First-principles data

Compound	Symmetry	Functional	Average volume per atom [Å3/atom]	observed
K4SnSe4	Pnma	r2SCAN+rVV10	34	-
Li3AgTe2	I-42d	r2SCAN meta-GGA	23	-
LaCuBi2	P4/nmm	DFT (PBEsol)	26	-
YBi<sub>2</sub>TcO<sub>8</sub>	No. 12	r2SCAN meta-GGA	15	-
2H-AuAlO<sub>2</sub>	No. 194	r2SCAN meta-GGA	11	-
Y<sub>2</sub>NiIn	No. 38	r2SCAN meta-GGA	24	-
LiLuO2	I41/amd	r2SCAN meta-GGA	12	-
YBi4O4Cl7	P-1	HSE06+D3	21	-
NpAu<sub>2</sub>Si<sub>2</sub>	No. 139	r2SCAN meta-GGA	19	volume = 18.44 Å³/atom (diffraction)
LaAuSn	No. 186	r2SCAN meta-GGA	26	-
rock-salt ZrS	Fm-3m	r2SCAN+rVV10	18	ZrS (P4/nmm): volume = 19.88 Å³/atom (diffraction)
TlBiO<sub>2</sub>(NO<sub>3</sub>)<sub>2</sub>	No. 24	r2SCAN+rVV10	12	-